Na3AlTe3 (space group No. 14) / r2SCAN+rVV10 / bulk elastic modulus: 19 GPa
rhombohedral MoB2 / r2SCAN meta-GGA / bulk elastic modulus: 312 GPa [observed: bulk modulus = 314 GPa (powder, synchrotron XRD in diamond anvil cell to 24.1 GPa)]
CeThO4 (space group P-3m1) / r2SCAN meta-GGA / bulk elastic modulus: 168 GPa
Ni3Ta7O20 (space group No. 65) / r2SCAN meta-GGA / bulk elastic modulus: 207 GPa
La2GaAl3 (space group No. 166) / r2SCAN meta-GGA / bulk elastic modulus: 70 GPa
SnTaS2 (space group No. 194) / r2SCAN+rVV10 / bulk elastic modulus: 84 GPa
SrCuScS3 (space group Cmcm) / r2SCAN meta-GGA / bulk elastic modulus: 67 GPa
Sr2Ga2O5 (space group No. 46) / r2SCAN meta-GGA / bulk elastic modulus: 133 GPa
NiTiO3 (space group Imm2) / r2SCAN meta-GGA / bulk elastic modulus: 159 GPa
K6Bi2O (space group C2/m) / r2SCAN+rVV10 / bulk elastic modulus: 13 GPa
Li3ThSnAs3 (space group No. 166) / r2SCAN+rVV10 / bulk elastic modulus: 51 GPa
CdZnGa4Se4S4 (space group No. 111) / r2SCAN meta-GGA / bulk elastic modulus: 46 GPa
Co2Au3Al3 (space group No. 123) / r2SCAN meta-GGA / bulk elastic modulus: 160 GPa
BaPbHfTiO6 (space group No. 160) / r2SCAN meta-GGA / bulk elastic modulus: 139 GPa
Sc3Ir2Si3 (space group No. 63) / r2SCAN meta-GGA / bulk elastic modulus: 151 GPa
Zr3TiO (space group No. 221) / r2SCAN+rVV10 / bulk elastic modulus: 141 GPa
Sc3Ti2B4N3 (space group No. 186) / r2SCAN meta-GGA / bulk elastic modulus: 231 GPa
In3GaP4 (space group No. 115) / r2SCAN+rVV10 / bulk elastic modulus: 75 GPa
MnB2 (space group No. 191) / DFT (PBEsol) / bulk elastic modulus: 260 GPa [observed: bulk modulus = 169.9 GPa (powder, X-ray diffraction in a diamond anvil cell)]
FeSi (space group Pnma) / r2SCAN meta-GGA / bulk elastic modulus: 159 GPa [observed: FeSi (B20, P213): bulk modulus = 176 GPa (single crystal, single-crystal X-ray diffraction)]
Mg2As2O7 (space group No. 14) / r2SCAN meta-GGA / bulk elastic modulus: 102 GPa
Ta2Au2Al2C (space group No. 164) / r2SCAN meta-GGA / bulk elastic modulus: 170 GPa
γ-InSe (space group No. 160) / r2SCAN+rVV10 / bulk elastic modulus: 28 GPa [observed: bulk modulus = 35 GPa (3-layer polytype, ultrasonic measurement)]
Ba6Mg19Al4 (space group No. 160) / r2SCAN meta-GGA / bulk elastic modulus: 30 GPa
HfNb3C3 (space group No. 221) / r2SCAN meta-GGA / bulk elastic modulus: 260 GPa
Ti9O17 (space group No. 8) / r2SCAN meta-GGA / bulk elastic modulus: 187 GPa
Fe3GaB2 (space group No. 191) / r2SCAN meta-GGA / bulk elastic modulus: 137 GPa
InHf3S6 (space group No. 166) / r2SCAN+rVV10 / bulk elastic modulus: 40 GPa
Sc2S3 (space group No. 2) / DFT (PBEsol) / bulk elastic modulus: 70 GPa
6H-Ba3NiRu2O9 / r2SCAN meta-GGA / bulk elastic modulus: 122 GPa
NaLa2Lu3 (space group No. 164) / DFT (PBEsol) / bulk elastic modulus: 30 GPa
Pd5Cd (space group C2/m) / r2SCAN meta-GGA / bulk elastic modulus: 161 GPa